r²SCAN gives Ti3N2H (Immm) a formation energy per atom of -1.5 eV/atom.
HSE predicts that Na3AuO (Pm-3m) has a calculated Eg of 1.8 eV.
r²SCAN gives Li2PtCd2 (R-3m) (wavelength: 633, thickness: 10) a minimum principal-axis plasma energy ħω_p,min of 5.57 eV, a spectral reflectance at 633 nm of 79 %, a plasmonic FOM (−Re ε/Im ε) at 633 nm of 1.70, a CIELAB lightness of 90, a red–green coordinate a* of -1 and a CIELAB b* of 13.
r²SCAN+rVV10 predicts that Cs2IrInH6 (Fm-3m) has a mass density of 5.96 g cm⁻³, an energy above the lowest-energy combination of other phases of 113 meV atom⁻¹ and a cohesive energy (E_coh) of 2.84 eV/atom.
r²SCAN+rVV10 gives BaPtH4 (I4/mcm) a mass density of 6.70 g cm⁻³ and a cohesive energy (E_coh) of 3.48 eV/atom.
HSE gives Y2W3O12 (C2/c) a calculated Eg of 5.2 eV.
Boltzmann equation in r²SCAN, with Hg's mass set to 112.4 predicts that Li2HgSiO4 (Pnma) (temperature: 300, mass of: Hg, mass: 112.4) has a directionally averaged κL at 300 K from the r2SCAN phonon BTE with one element's mass altered of 3.71 W m⁻¹ K⁻¹, a largest eigenvalue of κ_lat (r2SCAN, phonon BTE, T = 300 K, one element's mass altered) of 4.87 W m⁻¹ K⁻¹, a lowest directional κL at 300 K (r2SCAN, phonon BTE, mass of one element altered) of 3.02 W m⁻¹ K⁻¹, a r2SCAN-BTE phonon thermal conductivity anisotropy factor (highest/lowest direction) at 300 K after changing the atomic mass of one element of 1.62, a mean phonon thermal conductivity of the isotopically pure crystal at 300 K from the Boltzmann transport equation in r2SCAN, with the mass of one element altered of 3.74 W m⁻¹ K⁻¹ and a r²SCAN BTE mode-averaged phonon linewidth normalized by frequency at 300 K with mass substitution on one element of 2.6 %.
r²SCAN, from the optical spectrum predicts that Pt4Al5Si3 (I-42m) has a conduction-electron plasma energy of 6.07 eV.
GGA-PBEsol predicts that L10 ZrHg has a formation energy per atom of -0.3 eV/atom.
GGA-PBEsol gives La3GaO (Pm-3m) a formation energy per atom of -1.4 eV/atom.
r²SCAN, of the electrons alone gives Sr2BrCl3 (Pn-3m) a birefringence of 0.000 and a refractive index n of 1.697.
GGA-PBEsol gives ZrReSi (P-62m) a ρph(300 K) along the most conductive axis of 25.75 micro-ohm cm, a ratio of the largest to the smallest principal resistivity of 2.47, a resistivity due to phonon scattering at 77 K, calculated with Ziman's formula of 4.69 micro-ohm cm, a relative temperature coefficient of the electron-phonon resistivity, d(ln ρ)/dT, at 300 K of 0.393 % per K, an electron momentum relaxation time at 300 K (Drude model) of 23.4 fs and a plasma frequency (PBEsol) of 2.22 eV.
r²SCAN predicts that Gd2UO6 (Immm) has a calculated Eg of 1.7 eV.
r²SCAN gives LaScS3 (Cmcm) a high-frequency dielectric constant ε∞ (r2SCAN) of 7.43.
r²SCAN, of the electrons alone, at long wavelengths predicts that LiBaLaCl6 (P3) has a birefringence of 0.034 and a refractive index n of 1.833.
r²SCAN+rVV10 predicts that Sr4PbSn (P21/m) has an electron band mass of 0.25 mₑ.
rev-vdW-DF2 predicts that TaI2ClF6 (P21212) has a net spin moment of 0.0 μB per atom.
Experimentally, SnS (Pnma) has a volume of 24.19 Å³/atom (diffraction). r²SCAN+rVV10 predicts that β-SnS (Cmcm) has a mean atomic volume of 24 Å³ per atom.
r²SCAN+rVV10 predicts that NaSnCl3 (R3c) has a formation energy per atom of -1.6 eV/atom.
r²SCAN gives CaGaSnN3 (R3m) a high-frequency dielectric constant ε∞ (r2SCAN) of 6.36.
r²SCAN+rVV10 gives Cs2SbBr4 (I4/mmm) a net spin moment of 0.0 μB per atom.
Experiment gives YH2 (Fm-3m) a density of 4.3 g/cm³. r²SCAN predicts that delta-YH2 (Fm-3m) has a mass density of 4.29 g cm⁻³, an energy above the lowest-energy combination of other phases of -28 meV atom⁻¹, a cohesive energy (E_coh) of 3.73 eV/atom and a density of states at the Fermi energy of 0.22 per eV per atom.
r²SCAN gives SrNiIn4 (Cmcm) a mass density of 7.13 g cm⁻³, an energy above the lowest-energy combination of other phases of 16 meV atom⁻¹, a cohesive energy (E_coh) of 3.07 eV/atom and a density of states at the Fermi energy of 0.37 per eV per atom.
r²SCAN+rVV10 predicts that Rb3Au3Sb2 (R-3m) has a mass density of 7.02 g cm⁻³, an energy above the lowest-energy combination of other phases of -35 meV atom⁻¹ and a cohesive energy (E_coh) of 2.95 eV/atom.